Task: estimate the DFT-LDA result for MoCo2 [Fd-3m, No. 227].
Answer: theoretical band gap 0.00 eV

Task: estimate the WC result for ordered Sc0.5Al0.5N [P-4m2, No. 115].
Answer: theoretical band gap 2.08 eV

Q: What does SCAN give for MoReS3Te [P3m1, No. 156]?
A: The theoretical band gap is 0.00 eV.

Q: What does HSE06@PBE give for Al2B2N3P [Amm2] (remark: doubtful: the step to a band edge, which was taken from another method's bands, may not hold here)?
A: The theoretical band gap is 1.13 eV.

As measured, unstrained Ta2O5 (Amm2) has a band gap of 4.0 eV (powder, diffuse reflectance).
Q: What does HSE06@PBE give for Ta2O5 [Cmmm, No. 65] (-0.8% biaxial strain in the (001) plane)?
A: The theoretical band gap is 4.00 eV.

Task: estimate the r²SCAN result for La2Se2HI [Pmm2, No. 25] (-1% biaxial strain in the (100) plane).
Answer: theoretical band gap 0.35 eV

Q: What does r²SCAN give for Sr2ZrSnO6 [P4/mmm, No. 123]?
A: The theoretical band gap is 4.76 eV.

Q: What does MS2 give for PbSc2NbO6 [R32, No. 155]?
A: The theoretical band gap is 0.00 eV.